Computed values

In experiments on C18H4F4N4S4 (P-1) at ambient pressure, the volume is 12.15 Å³/atom (93 K, diffraction). HSE06+D3 predicts that triclinic C$_{18}$H$_4$F$_4$N$_4$S$_4$ (P$\bar{1}$) (P = 4.5 GPa) has a mean atomic volume of 10.3 A^3/atom.
MACE-MPA-0 (machine-learned potential) predicts that ZrMoGaC (P3m1) has a mean atomic volume of 14.9 A^3/atom.